{"formula": "orthorhombic InSbO4", "sg": "Cmmm", "xc": "SG4", "average volume per atom [A^3/atom]": 12}
{"formula": "WPt4", "sg": "I4/m", "xc": "EAM (force field)", "average volume per atom [A^3/atom]": 16}
{"formula": "triclinic ordered GeS0.5Se1.5", "sg": "P-1", "xc": "rev-vdW-DF2", "average volume per atom [A^3/atom]": 23}
{"formula": "cubic Sn3P4", "sg": "P-43m", "case": "external pressure of 2 GPa", "xc": "MACE-MPA-0 (machine-learned potential)", "average volume per atom [A^3/atom]": 25}
{"formula": "ScPb2TaO6", "sg": "P4/mmm", "case": "at 8 GPa", "xc": "GGA-PBEsol", "average volume per atom [A^3/atom]": 13}
{"formula": "triclinic C20H16Br2", "sg": "P-1", "case": "+1.5% (001) biaxial strain", "expt.": "unstrained C20H16Br2 (P-1): volume = 10.60 Å³/atom (133 K, diffraction)", "xc": "r2SCAN+D3(BJ)", "average volume per atom [A^3/atom]": 10}
{"formula": "rhombohedral Ga2SrAsPO7", "sg": "R3", "xc": "r2SCAN meta-GGA", "average volume per atom [A^3/atom]": 16}
{"formula": "trigonal MoNb4Si3C8", "sg": "P3m1", "xc": "GGA-PBEsol", "average volume per atom [A^3/atom]": 12}